Computed values

Experiment gives the (100) surface of Ga2O3 (C2/m) an electron affinity of 4 eV (single crystal, (100) face, photoemission spectroscopy). When the β-Ga2O3(100) surface (slab thickness = 17.9 Å) is calculated with PBEsol, the electron affinity is 4.86 eV.

When a (100) slab of Ba1 Sn2 Zn2 (~7 Å thick, outermost Ba replaced by Na) is calculated with WC, the work function is 4.10 eV.

We ran r2SCAN+rVV10 on Al_Sn in S2 Sn1 [I41/amd] (1/8 substitution) and found that its total spin moment per cell is 1 Bohr magnetons and its largest single-site spin moment (m_max) is 0.085 Bohr magnetons.

When Ga_Si in O3 Si1 Zn1 [R32] (1/8 substitution) is calculated with LDA (remark: doubtful), the total spin moment per cell is 0.258 Bohr magnetons and the largest single-site spin moment (m_max) is 0.022 Bohr magnetons.

We ran PBEsol on the Pb3 S2 Se1(11-20) surface [P-3m1] (slab thickness = 8.6 Å) and found that its electron affinity is 3.45 eV.

When Nb_W in MgCu2-type ZrW2 (1/16 substitution) is calculated with PBE, the substitutional energy is 0.29 eV.

We ran optB88-vdW on v_Ge^{×} (site 2 of 2) in Ge2 In1 Sb1 Te5 [P3m1] (36-atom supercell, referenced to the pure elements) (remark: doubtful: it includes the strain energy of another functional's geometry) and found that its ΔEf is 0.74 eV.

We ran PBEsol on the Na2 P1 S3(110) surface [C2/m] (slab thickness = 11.1 Å) and found that its mean NN distance is 2.285 Å, its separation of the film's two opposite outermost atomic planes is 9.858 Å and its minimum distance between any two atoms is 2.014 Å.

We ran r2SCAN on As_Ge (next to 1 Co, 6 Ge and 3 Ru) in Co1 Ge6 Ni1 Ru1 [P3m1] (1/24 substitution) (remark: doubtful: it includes the strain energy of another functional's geometry) and found that its substitutional energy is -0.11 eV.

We ran PBE+D3 on Hg1 Se1 Te2 Zn2 [P3m1] and found that its computed energy separation between the highest filled and lowest empty states is 0.000 eV.

We ran LDA on the (001) surface of α-cristobalite GeO2 [P41212] (12.6 Å film) and found that its E_vac − E_VBM is 8.25 eV.

We ran PBEsol on the ordered Ta0.5Nb0.5N(10-10) surface [P-3m1] (slab thickness = 10.1 Å) (remark: doubtful: it includes the strain energy of another functional's geometry) and found that its surface energy per unit area is 2.13 J/m^2.

When the Ni2 Pd1 Pt1(110) surface [Pmmm] (slab thickness = 6.5 Å) is calculated with r2SCAN, the electronic density of states near the Fermi level (within about 0.2 eV) is 0.737 states/eV per atom, the DOS spin polarization near EF is -69.99 % and the largest single-site spin moment (m_max) is 1.209 Bohr magnetons.

When a freestanding sheet of S2 Se2 Sn1 Ti1 [C2/m] (1 layer thick) is calculated with PBE, the electronic density of states near the Fermi level (within about 0.2 eV) is 0.216 states/eV per atom.

When the Al4 Cu1 Ru1(11-20) surface [R-3m] (slab thickness = 6.2 Å) is calculated with PBEsol (remark: doubtful: it includes the strain energy of another functional's geometry), the surface energy per unit area is 1.51 J/m^2.

When ordered TaAs0.5P0.5 [Imm2] is calculated with PET-MAD-S 1.6 (machine-learned potential), the mean atomic volume is 16.5 A^3/atom.

When the Ni2 S2 Tl1(101) surface [I4/mmm] (slab thickness = 7.1 Å) is calculated with LDA, the electronic density of states near the Fermi level (within about 0.2 eV) is 0.964 states/eV per atom.

Experimentally, ZrO2 (tetragonal, P42/nmc) has a smallest direct gap of 5.87 eV (film, nanostructure, 5 nm layers in Al2O3 nanolaminate, Al2O3 absorption subtracted, optical transmission and reflection). We ran HSE06@PBE on the (100) surface of ZrO2 [P42/nmc] (7.2 Å film) and found that its computed smallest direct gap is 5.414 eV.

We ran PBE+D3(BJ) on a freestanding sheet of S1 Se1 Sn1 [Cm] (1 layer thick) and found that its cleavage energy Ecl is 0.34 J/m^2.

We ran SevenNet-0 (machine-learned potential) on the ordered Hf0.75Zr0.25N(100) surface [Imm2] (slab thickness = 7.9 Å) and found that its surface energy per unit area is 2.09 J/m^2.

We ran MACE-MPA-0 (machine-learned potential) on the In2 S3(0001) surface [R-3c] (slab thickness = 8.9 Å) and found that its surface energy per unit area is 0.00 J/m^2.

In experiments on Ti2N (P42/mnm), the formation enthalpy is -397.4 kJ/mol (handbook value quoted as experimental). We ran PBEsol on delta′-Ti2N [I41/amd] and found that its ΔHf is -1.48 eV/atom.

When CdHgZn2S4 [P3m1] is calculated with PET-OMat-S (machine-learned potential) (remark: without LO-TO splitting), the highest Γ-point phonon frequency is 319 cm⁻¹.

We ran PBE on the Mg1 Pb1(11-20) surface [R-3m] (slab thickness = 7.1 Å) and found that its work function is 3.52 eV.

Measurements on LaPt5 (P6/mmm) find a volume of 18.42 Å³/atom (diffraction). When LaPt5 [P6/mmm] is calculated with PBE, the mean atomic volume is 19.0 A^3/atom.

When the β-GaAlO3(100) surface [C2/m] (slab thickness = 11.9 Å) is calculated with LDA, the electron affinity is 4.47 eV.

We ran PET-OMAD-S (machine-learned potential) on Ta_Hf in ordered Hf0.5Zr0.5N [P4/mmm] (1/8 substitution) and found that its substitutional energy is 1.66 eV.

When B_i^{×} in C49-TiSi2 (supercell size: 30 atoms) is calculated with LDA, the electronic density of states near the Fermi level (within about 0.4 eV) is 0.317 states/eV per atom.

When a freestanding sheet of I1 Li1 O4 [I41/a] (thickness of 4 layers) is calculated with PBE+D3(BJ), the me* is 0.72 mₑ.

When a neutral Te vacancy (site 2 of 3) in monoclinic NbTe2 [C2/m] (27-atom cell, Nb-rich) is calculated with PBEsol, the ΔEf is 1.54 eV.

When the Si1 Ti1(010) surface [Cmmm] (slab thickness = 14.6 Å) is calculated with PBE, the surface energy per unit area is 1.15 J/m^2.

When a neutral Cr vacancy in a sheet of CrOCl (24-atom cell, from the pure elements) is calculated with LDA, the ΔEf is 2.35 eV.